Compound & Space group & System & Method & Remark & Result & expt. \\
\hline
NbSn2S6 & C2/m & - & N12-SX & - & calculated band gap 0.00 eV & - \\
Hf3NbN & Pm-3m & - & DFT (PBEsol) & - & bulk modulus 176 GPa & - \\
Cu2ZnGeS2Te2 & C2 & - & hybrid DFT (HSE06) & - & calculated smallest direct gap 1.094 eV & - \\
YGeTaO6 & P-31c & on the lattice of YTiTaO6 & DFT (r2SCAN) & - & mean distance to the nearest neighbour 1.971 Å; mean distance from the Ge site to its 6 nearest neighbours 1.916 Å & - \\
Au7Al3 & C2/m & - & DFT (LDA) & - & density of states within about 0.2 eV of the Fermi level 0.254 states/eV per atom & - \\
La2YBiSb & Pmc21 & - & PET-MAD-S 1.6 (machine-learned potential) & - & energy of formation -1.13 eV per atom & - \\
Pb2Mg6Se4Te3S & Fmm2 & -2% biaxial strain in the (001) plane & DFT (r2SCAN) & doubtful & hole mass (harmonic mean over directions) 1.951 m_e & - \\
Mg2Co2Sn & P4/mbm & - & DFT (r2SCAN) & doubtful & bulk modulus 77 GPa & - \\
AsCl5 & C2/m & at 0.5 GPa & HSE06+D3 & - & lattice constant a 16.06 Å; lattice constant b 7.876 Å; lattice constant c 9.114 Å; density 2.582 g/cm³; mean distance to the nearest neighbour 2.190 Å; shortest distance from As to its first shell of neighbours 2.079 Å & - \\
Mg3Ru2In2 & R-3m & - & r²SCAN+rVV10 & - & density of states within about 0.2 eV of the Fermi level 0.348 states/eV per atom & - \\
CS2 & P42/mnm & at 6 GPa & HSE06+D3 & - & calculated band gap 2.59 eV & - \\
In2O3 & C2/m & at 8 GPa & DFT (r2SCAN) & - & volume 11.8 Å³ per atom & In2O3 (R-3c) at ambient pressure: volume 12.61 Å³/atom (diffraction) \\
SnMo2S3Se3 & P3m1 & - & rev-vdW-DF2 & - & density of states within about 0.2 eV of the Fermi level 0.222 states/eV per atom & - \\
Sr2Ti2Sb2OF2 & I4/mmm & +2.25% biaxial strain in the (001) plane & r²SCAN+SOC & - & density of states within about 0.2 eV of the Fermi level 0.419 states/eV per atom; energy relative to the unstrained cell 9.074 meV/atom; mean in-plane stress, positive in tension 3.354 GPa & - \\
ordered WTe1.75S0.25 & Pm & - & HSEsol & - & calculated band gap 0.00 eV & - \\
MgGa2SiO6 & R3 & - & HLE17 & - & hole mass (harmonic mean over directions) 2.204 m_e & - \\